First-principles data

PET-OMat-S (machine-learned potential) predicts that Ni7Si3 [C2/m] has a bulk modulus of 199 GPa.

r2SCAN+rVV10 gives the neutral Sn self-interstitial in PbCdSn2Se4 [Pm] (32-site supercell) a largest shift of a host atom of 1.210 Å.

MS1 predicts that a neutral Zr vacancy in MgZrPdCu [F-43m] (32-atom cell, μ_i = μ_i(pure element)) (remark: doubtful: it includes the strain energy of another functional's geometry) has a formation energy of 2.90 eV.

HSEsol predicts that Rh3Mg2In [P4/mmm] has a density of states within about 0.4 eV of the Fermi level of 0.298 states/eV per atom.

PET-OMAD-S (machine-learned potential) predicts that Mo7W2Ir3Pt3Al9 [P1] has a formation energy of -0.25 eV/atom.

SevenNet-0 (machine-learned potential) gives a (10-10)-oriented RbVBr3 surface [P63/mmc] (film thickness 19.0 Å) a surface energy of 0.04 J/m2.

DFT (r2SCAN) predicts that the (100) surface of Fe3Pt2Ni [C2/m] (19.2 Å film) has a work function of 4.95 eV.

Measurements on bulk GaAs (zincblende, F-43m) find a band gap of 1.42 eV (297 K, earlier measurement quoted from literature). HSEsol gives the (100) surface of gallium monoarsenide (GaAs) [P42/mnm] (film thickness 17.3 Å) a theoretical band gap of 1.59 eV.

DFT (PBEsol) predicts that Ba2Zn2Al [C2/m] has a bulk modulus of 26 GPa.

r2SCAN+SOC predicts that a (10-10)-oriented V2W surface [P63/mmc] (film thickness 4.2 Å) has a surface energy of 3.23 J/m2.

DFT (PBEsol) gives a (101)-oriented V5Mo4Rh surface [P4/mmm] (film thickness 5.9 Å) a density of states within about 0.2 eV of the Fermi level of 1.055 states/eV per atom.

PET-OMat-S (machine-learned potential) predicts that LaCrF6 [Fm-3m] has a shear modulus (Hill average) of 28.87 GPa, a Young's modulus (Hill average) of 76.86 GPa, an elastic constant C11 of 192.9 GPa, an elastic constant C12 of 17.17 GPa, an elastic constant C44 of 10.54 GPa and a Poisson's ratio (Hill average) of 0.331.